Calculated properties

| Crystal | Symmetry | System | Functional | Remark | Result | experimental value |
|---|---|---|---|---|---|---|
| SrNb2O6 (strontium metaniobate) | P-31m | -2.4% (0001) biaxial strain, out-of-plane dimension fixed | HSE06 | doubtful | hole mass (harmonic mean over directions) 1.242 m_e | - |
| C8H12N4 | P-1 | - | rVV10 | doubtful | hole mass (harmonic mean over directions) 7.384 m_e | - |
| tetragonal CHN | - | external pressure of 1 GPa | r2SCAN+D4 | doubtful | hole mass (harmonic mean over directions) 2.311 m_e | - |
| Rb2SBr4 | I4/mmm | under +4.5% shear between [100] and [001] | rSCAN | doubtful | hole mass (harmonic mean over directions) 6.672 m_e | - |
| SrCu2GeSe4 | P3221 | - | WC | - | hole mass (harmonic mean over directions) 0.273 m_e | - |
| Ca2YSbO6 | Fm-3m | - | BLYP | - | hole mass (harmonic mean over directions) 1.361 m_e | - |
| delafossite copper gallium oxide | R-3m | - | r2SCAN | doubtful | hole mass (harmonic mean over directions) 1.910 m_e | - |
| Pb2CaB2Se6 | C2/m | - | r2SCAN | - | hole mass (harmonic mean over directions) 0.789 m_e | - |
| COSe | R3m | +1.5% biaxial strain parallel to (10-10) | r2SCAN+D3(BJ) | doubtful | hole mass (harmonic mean over directions) 2.344 m_e | - |
| LiAg2TaSe4 | I-4 | -4.5% uniaxial deformation along [100], cell otherwise fixed | PBEsol | doubtful | hole mass (harmonic mean over directions) 1.448 m_e | - |
| Rb2Ag2ZrSe4 | C222 | - | PBEsol | - | hole mass (harmonic mean over directions) 0.946 m_e; median energy of the optical transitions 4.730 eV | - |
| Sr3PbS4 | P4/mmm | - | LDA | - | hole mass (harmonic mean over directions) 0.199 m_e | - |
| CsPH | P1 | - | AM05 | - | hole mass (harmonic mean over directions) 3.100 m_e | - |
| CuAu-ordered In0.5Ga0.5P | - | keeping the InAlP2 lattice | LDA | - | hole mass (harmonic mean over directions) 0.129 m_e | - |
| Rb2UO4 (rubidium uranate) | I4/mmm | - | revTPSS | - | hole mass (harmonic mean over directions) 3.119 m_e | - |
| BeTe (beryllium telluride) | F-43m | uniaxial strain ∥ [110]: +2.4% | r2SCAN | - | hole mass (harmonic mean over directions) 0.291 m_e; energy relative to the unstrained cell 4.141 meV/atom; uniaxial stress, positive in tension 2.396 GPa | - |
| CO (carbon monoxide) | Pnma | - | r2SCAN+D3(BJ) | doubtful | hole mass (harmonic mean over directions) 4.813 m_e | - |
| Na2MgBr2Cl2 | I4/mmm | - | r2SCAN+SOC | doubtful | hole mass (harmonic mean over directions) 1.558 m_e | - |
| K2YAsO4 | P2/m | - | SCAN+rVV10 | - | hole mass (harmonic mean over directions) 0.893 m_e | - |
| CuC4N6 | P42/mnm | - | SCAN+rVV10 | - | hole mass (harmonic mean over directions) 2.236 m_e; largest spin moment on one atom 0.727 μB | CuC4N6 (Pnnm): ordered moment = 1.05 μB (powder, for Cu) |
| Mg7Se5Te2 | R3m | uniaxial strain ∥ [11-20]: +2% | SCAN | - | hole mass (harmonic mean over directions) 0.551 m_e | - |
| BaScGeF | P4/nmm | - | r2SCAN | doubtful | hole mass (harmonic mean over directions) 1.123 m_e | - |
| SrTa2O6 (strontium metatantalate) | P-31m | - | r2SCAN | doubtful | hole mass (harmonic mean over directions) 4.462 m_e | - |
| LiFeBr2I2 | C2 | -1.5% biaxial strain in the (001) plane | r2SCAN | doubtful | hole mass (harmonic mean over directions) 1.701 m_e | - |